First-principles data

tetragonal PbTiO3 in P4mm, Ba substituting for Pb, 1 in 6; PBEsol0; calculated maximum bandgap in the neighbourhood of the Fermi energy 3.700 eV; calculated HOMO-LUMO energy gap ΔE$_{HL}$ 3.700 eV
NbBiCl in P3m1, no. 156, 2D form, 4-layer; rev-vdW-DF2; cleaving energy 0.3 J m⁻²
1T-hafnium(IV) sulfide in P$\bar{3}$m1, no. 164, 2D form, 2-layer; HSE06; calculated smallest direct gap 2.920 eV
PbCaZrTiO$_{6}$ in I$\bar{4}$, no. 82; PBEsol (remark: doubtful); electron band mass 0.95 m0
RuIrO4 in P-421m, neutral Ru-on-Ir antisite, 24-atom cell, from the pure elements; SevenNet-l3i5 (machine-learned potential); defect formation energy -0.5 eV
NbW$_{3}$Se$_{8}$ in Pmm2, no. 25, phosphorus-on-selenium substitution (site 1 of 4), doped with 12.5% phosphorus; LAK; DOS within ~0.4 eV of E$_{F}$ 0.410 states/eV per atom
MgHf$_{2}$N$_{3}$I in P4/mmm, no. 123; PET-OMat-S (machine-learned potential); single-crystal elastic constant C44 30.86 GPa; VRH Poisson's ratio 0.278; speed of sound (longitudinal, polycrystalline) 4.741 km s⁻¹; polycrystalline transverse sound velocity 2.628 km s⁻¹; Debye temperature from elastic wave velocities 352.4 K
Hf3ZrN4 in I4/mmm, neutral N vacancy (next to 4 Hf and 2 Zr), 32-atom cell; WC; DOS within ~0.4 eV of E$_{F}$ 0.316 states/eV per atom
rhombohedral elemental antimony in R$\bar{3}$m, no. 166; PET-MAD-S 1.6 (machine-learned potential); volume per atom 32 Å^3/atom [measured: volume = 30.14 Å³/atom (diffraction)]
orthorhombic indium(II) sulfide(010) in Pnnm, no. 58, 10.7 Å thick film; PBEsol; calculated energy gap 0.0 eV [measured: bulk InS (orthorhombic, Pnnm): band gap = 2.11 eV (single crystal, 10 K, optical absorption)]
Sc$_{2}$InN$_{3}$(10$\bar{1}$0) in P$\bar{3}$m1, no. 164, 11.3 Å thick film; PBE; calculated energy gap 0.3 eV
TaWMo in Fmm2; PBEsol (remark: doubtful: it includes the strain energy of another functional's geometry); formation energy -0.1 eV per atom
Zn3TeO6 in R3, neutral Zn vacancy (site 1 of 3), 40-atom cell, from the pure elements; r2SCAN+D3(BJ)-ATM; defect formation energy 6.3 eV
TaNb2CN2 in Imm2; PET-MAD-S 1.6 (machine-learned potential); bulk modulus B 283 GPa
CaNi$_{4}$PbSi$_{2}$ in P$\bar{6}$m2, no. 187, platinum-on-nickel substitution (7-fold site), 1 out of 16; PBEsol; DOS within ~0.4 eV of E$_{F}$ 0.575 states/eV per atom
ordered Bi$_{2}$S$_{1.5}$Te$_{1.5}$ in C2/m, no. 12, 2D form, 1-layer; HSE06; calculated smallest direct gap 1.253 eV [measured: bulk Bi2S1.5Te1.5 (alloy, R-3m): band gap = 0.2 eV (ARPES at 10-80 K)]
Al$_{3}$As$_{2}$Sb in P3m1, no. 156, germanium-on-antimony substitution, 1 out of 4; PBE (remark: doubtful: it includes the strain energy of another functional's geometry); energy of substitution 0.6 eV
PtAgCuZn(110) in Pmm2, no. 25, 11.2 Å thick film; optB86b-vdW; DOS within ~0.2 eV of E$_{F}$ 0.383 states/eV per atom
Rh$_{3}$Te$_{4}$ in C2/m, no. 12; PBEsol; volume per atom 21 Å^3/atom
MoSn$_{2}$S$_{6}$ in R$\bar{3}$, no. 148; rev-vdW-DF2; a-axis lattice constant 6.396 Å; unit-cell edge length c 16.47 Å; ρ$_{calc}$ 4.488 g cm⁻³; avg. interlayer spacing 5.490 Å
MoWO6 in P-1; PBE+rVV10L+U; volume per atom 13 Å^3/atom
Ca$_{3}$As$_{2}$O$_{8}$ in R$\bar{3}$m, no. 166; r2SCAN; ρ$_{calc}$ 4.019 g cm⁻³; average nearest-neighbour interatomic distance 1.830 Å; a-axis lattice constant 5.492 Å; unit-cell edge length c 18.89 Å; average distance from As to its 4 nearest neighbors 1.693 Å [measured: Ca3As2O8 (phase not stated): density = 3.62 g/cm³ (298 K, amorphous powder)]
ordered Hg$_{0.5}$Zn$_{0.5}$Te(11$\bar{2}$0) in R3m, no. 160, 11.3 Å thick film; LDA; ionisation energy 5.3 eV
Hf$_{3}$ZrC$_{3}$N in Pmmm, no. 47, neutral carbon vacancy (next to 4 Hf and 2 Zr), periodic cell with 32 atoms; PBE; DOS within ~0.4 eV of E$_{F}$ 0.194 states/eV per atom
Ba$_{2}$SrPt$_{3}$Sb$_{3}$(10$\bar{1}$0) in R32, no. 155, 4.5 Å thick film; PBEsol; average nearest-neighbour interatomic distance 2.764 Å; film thickness t from the outermost nuclear positions 3.303 Å; closest atom–atom distance 2.596 Å
MgGeO$_{3}$ (magnesium metagermanate) in R32, no. 155, neutral germanium antisite on the magnesium site, 40-atom supercell, referenced to the pure elements; SevenNet-0 (machine-learned potential); defect formation energy 5.0 eV
InGa5P3Sb3 in Pm; MS2; electron band mass 0.08 m0
ordered Sn$_{1.5}$Ge$_{0.5}$SiN$_{4}$ in Pm, no. 6; PBEsol; calculated maximum bandgap in the neighbourhood of the Fermi energy 1.202 eV; calculated HOMO-LUMO energy gap ΔE$_{HL}$ 1.202 eV
Na$_{2}$LiN$_{3}$O$_{6}$ in Imm2, no. 44; SevenNet-l3i5 (machine-learned potential); highest Γ-point phonon frequency of the simulation cell 1324 cm-1
1T-tantalum(IV) selenide, 2D form, 1-layer; MACE-MPA-0 (machine-learned potential) (remark: doubtful: it includes the strain energy of another functional's geometry); formation energy -0.8 eV per atom
ordered InTe$_{0.5}$Se$_{0.5}$, phosphorus-on-tellurium substitution in a sheet, doped with 25% phosphorus; HSEsol; calculated maximum bandgap in the neighbourhood of the Fermi energy 0.899 eV; calculated HOMO-LUMO energy gap ΔE$_{HL}$ 0.619 eV; total magnetic moment per cell 1 μ_B; largest local magnetic moment (spin contribution) 0.250 μ_B
ordered In$_{0.75}$Ga$_{0.25}$Se, 2D form; MACE-MPA-0 (machine-learned potential); formation energy -0.5 eV per atom